HoAlF6 (Fm-3m) was studied in HSE (remark: 4f levels left out), where its theoretical electronic band gap equals 9.54 eV.
PuRb2Te4Zr (P2/m, No. 10) was studied in HSE, where its theoretical electronic band gap equals 0.00 eV.
Within HSE, AuNaS (Ccce, No. 68) is found to have a theoretical electronic band gap of 3.16 eV.
Within HSE, Ba6PtS5 (C2/m, No. 12) is found to have a theoretical electronic band gap of 3.28 eV.
Within r2SCAN+rVV10, InS6Ti3 (P-3m1, No. 164) is found to have a theoretical electronic band gap of 0.00 eV.
Within HSE, Na5CoO2S (P4/mmm) is found to have a theoretical electronic band gap of 2.77 eV.
Within GW (G0W0 from r2SCAN), O3ScY (Pnma, No. 62) is found to have a theoretical electronic band gap of 7.12 eV. In the lab, O3ScY (phase not stated) shows a band gap of 5.8 eV (film, co-sputtered on Ge).
Within r²SCAN, Fe15Rh (Pm-3m, No. 221) is found to have a theoretical electronic band gap of 0.00 eV.
Within HSE, C11H7N (P2_1, No. 4) is found to have a theoretical electronic band gap of 3.34 eV.
Within r²SCAN, GdNaP2S6 (P-1, No. 2) is found to have a theoretical electronic band gap of 2.56 eV.
YPt2Si2 (Fmmm) was studied in r²SCAN, where its theoretical electronic band gap equals 0.00 eV. Experiment gives YPt2Si2 (P4/nmm) a band gap of 0 eV (a metal, no gap).
Cs2LiSrCl5 (Cmc21) was studied in HSE, where its theoretical electronic band gap equals 6.36 eV.